First-principles data

Formula & Space group & Case & Method & Remark & Effective mass of electrons [m0] & experimental value \\
\hline
RbBaCl3 & R-3 & on the lattice of RbPbCl3 & DFT (r2SCAN) & - & 0.47 & - \\
AlSiO3 & P-31m & +2% uniaxial strain along [1-100], other dimensions held & TASK & doubtful & 1.21 & - \\
BaPb$_{2}$Te$_{2}$Se & Immm, orthorhombic & - & DFT-PBEsol & - & 0.18 & - \\
BaSr$_{3}$O$_{4}$ & Cmmm, orthorhombic & - & HSE12 & doubtful & 0.51 & - \\
Ga$_{4}$Se$_{3}$S & Cm, monoclinic & sheared by +1.5% between the [010] and [100] axes & PBEsol+D3(BJ) & - & 0.14 & - \\
Ge2N2O & Imm2 & -1% biaxial strain in the (100) plane & PBEsol+D3(BJ) & - & 0.33 & - \\
In$_{2}$Ga$_{3}$P$_{4}$Sb & Cm, monoclinic & uniaxial ε_[010] = +2.4%, ε$_{⊥}$ = 0 & DFT (r2SCAN) & - & 0.08 & - \\
Au$_{2}$Al$_{2}$S$_{3}$Te & C2, monoclinic & - & SCAN & - & 0.26 & - \\
BaSrHfS4 & P21/m & - & DFT (r2SCAN) & - & 0.64 & - \\
HfTi$_{2}$SiC$_{4}$ & P3m1, trigonal & - & DFT-PBEsol & - & 0.61 & - \\
KLiCrO$_{4}$ & I$\bar{4}$, tetragonal & (001) in-plane biaxial strain of +2% & r2SCAN+rVV10 & - & 3.94 & - \\
InGaAl6Sb8 & Cm & - & DFT (r2SCAN) & - & 0.13 & - \\
C$_{13}$H$_{16}$Ru & P2$_{1}$2$_{1}$2$_{1}$, orthorhombic & under an applied pressure of 2 GPa & rVV10 & - & 3.47 & - \\
Cu$_{2}$CdSiTe$_{4}$ & Ama2, orthorhombic & sheared by +6.75% between the [100] and [010] axes & PBEsol+D3(BJ) & - & 0.08 & - \\
Sr$_{2}$LaInTe$_{4}$ & P2/m, monoclinic & - & mBEEF & - & 0.57 & - \\
CuNCO & Cm, monoclinic & uniaxial ε_[010] = +3.6%, ε$_{⊥}$ = 0 & TASK & doubtful & 2.23 & - \\
LiLa2AuO2S2 & P-4m2 & - & hybrid DFT (HSE06) & - & 0.36 & - \\
SbGaBr6 & R-3 & - & MS2 & - & 0.96 & - \\
C$_{6}$H$_{3}$Cl$_{3}$ & C2/c, monoclinic & (001) in-plane biaxial strain of -1.6% & r2SCAN+D3(BJ) & - & 3.57 & - \\
Mg$_{2}$Hg$_{2}$ZnTe$_{5}$ & R3m, rhombohedral & R3m configuration, 12% heteroatomic pairs & DFT (r2SCAN) & - & 0.07 & - \\
C$_{22}$H$_{14}$N$_{2}$O$_{2}$S & C2/c, monoclinic & (100) in-plane biaxial strain of +0.8% & SCC-DFTB+LJ (tight binding) & doubtful & 8.73 & - \\
KLaHfTiO$_{6}$ & F$\bar{4}$3m, cubic & - & hybrid DFT (HSE06) & - & 0.56 & - \\
bismuthinite (Bi$_{2}$S$_{3}$) & Pnma, orthorhombic & - & r2SCAN+rVV10 & - & 0.48 & electron mass = 0.76 m_e (polycrystal, 3.4e+19 carriers per cm³, 295 K) \\
orthorhombic-I ZrO2 & Pbca & +1.5% shear strain between [010] and [001] & DFT (r2SCAN) & - & 1.43 & - \\
ScGa$_{3}$C$_{3}$ & P6$_{3}$/mmc, hexagonal & - & hybrid DFT (HSE06) & - & 0.46 & - \\
CsSbTe$_{2}$ & R3m, rhombohedral & sheared by +3.6% between the [0001] and [11$\bar{2}$0] axes & DFT (LDA) & - & 0.14 & - \\
SiSe2 & P-3m1 & +0.75% biaxial strain in the (0001) plane & r2SCAN+rVV10 & - & 0.32 & - \\
C$_{6}$H$_{3}$F$_{3}$ & C2/c, monoclinic & under an applied pressure of 6 GPa & DFT (LDA) & - & 2.68 & - \\
ilmenite-type CaSnO$_{3}$ & - & (0001) in-plane biaxial strain of -1.5% & DFT (r2SCAN) & - & 0.39 & - \\
wurtzite AlN & P63mc & +1.12% shear strain between [11-20] and [1-100] & HISS & - & 0.33 & - \\
C2H6Hg & P21/c & - & rVV10 & - & 0.89 & - \\
HgWO$_{4}$ & I4$_{1}$/a, tetragonal & - & WC & - & 0.56 & - \\